Calculated properties

cadmium carbodiimide (R-3m) | r²SCAN | unit-cell edge length a: 3.547 Å | lattice constant c: 14.55 Å | mass density: 4.790 g/cm³ | average nearest-neighbor distance ⟨d_NN⟩: 1.514 Å | mean Cd–neighbor distance (6 nearest neighbors): 2.372 Å; vs measured: a = 3.532, c = 14.555 Å (diffraction)
BaSrS2O8 (R-3), at 15 GPa | HSE06 | unit-cell edge length a: 4.943 Å | lattice constant c: 20.63 Å | mass density: 4.760 g/cm³ | average nearest-neighbor distance ⟨d_NN⟩: 1.644 Å | minimum distance from Ba to its nearest neighbors: 2.647 Å | distance from Ba to its farthest first-shell neighbor: 2.858 Å
In3SbSe2 (I4/mmm), +0.8% uniaxial strain along [110] | PBEsol | unit-cell edge length a: 4.194 Å | lattice constant c: 17.43 Å | mass density: 6.759 g/cm³ | average nearest-neighbor distance ⟨d_NN⟩: 2.834 Å | minimum distance from In to its nearest neighbors: 2.776 Å | distance from In to its farthest first-shell neighbor: 2.981 Å
La2Rh3Ge (R-3m), -4.5% biaxial strain in the (0001) plane | r²SCAN | unit-cell edge length a: 5.471 Å | lattice constant c: 12.51 Å | mass density: 10.13 g/cm³ | average nearest-neighbor distance ⟨d_NN⟩: 2.756 Å | minimum distance from La to its nearest neighbors: 3.038 Å | distance from La to its farthest first-shell neighbor: 3.319 Å
AgAlLiSc (I-4m2) | r²SCAN | unit-cell edge length a: 4.566 Å | lattice constant c: 6.457 Å | mass density: 4.606 g/cm³ | average nearest-neighbor distance ⟨d_NN⟩: 2.796 Å | mean Al–neighbor distance (8 nearest neighbors): 2.796 Å
CoO2Pt (R-3m) | r²SCAN | unit-cell edge length a: 2.823 Å | lattice constant c: 17.79 Å | mass density: 11.61 g/cm³ | average nearest-neighbor distance ⟨d_NN⟩: 1.921 Å; vs measured: a = 2.823, c = 17.808 Å (delafossite, hexagonal setting, powder XRD)
F5LiTl4 (I4/m) | r²SCAN | unit-cell edge length a: 9.670 Å | lattice constant c: 3.895 Å | mass density: 8.384 g/cm³ | average nearest-neighbor distance ⟨d_NN⟩: 2.244 Å
GeSSe (Cc) | r²SCAN | unit-cell edge length a: 8.224 Å | lattice parameter b: 8.286 Å | lattice constant c: 6.094 Å | mass density: 3.868 g/cm³ | average nearest-neighbor distance ⟨d_NN⟩: 2.277 Å | lattice angle β of the conventional cell: 130.6 °; vs measured: GeSSe (α): density = 4 g/cm³
F6LiTc (Fm-3m) | r²SCAN | unit-cell edge length a: 7.717 Å | mass density: 3.162 g/cm³ | average nearest-neighbor distance ⟨d_NN⟩: 1.886 Å
Sn2Ge3Si3 (Cmm2) | PBEsol | unit-cell edge length a: 8.154 Å | lattice parameter b: 8.205 Å | lattice constant c: 5.824 Å | mass density: 4.599 g/cm³ | average nearest-neighbor distance ⟨d_NN⟩: 2.456 Å
SnTiO3 (P21/m) | r²SCAN+rVV10 | unit-cell edge length a: 6.153 Å | lattice parameter b: 3.657 Å | lattice constant c: 6.696 Å | mass density: 5.075 g/cm³ | average nearest-neighbor distance ⟨d_NN⟩: 1.888 Å | lattice angle β of the conventional cell: 111.3 °
Cl2PtS2 (C2/m), +1.6% uniaxial strain along [010] | HSE06+D3 | unit-cell edge length a: 13.81 Å | lattice parameter b: 3.641 Å | lattice constant c: 4.282 Å | mass density: 5.146 g/cm³ | average nearest-neighbor distance ⟨d_NN⟩: 2.211 Å | minimum distance from S to its nearest neighbors: 2.061 Å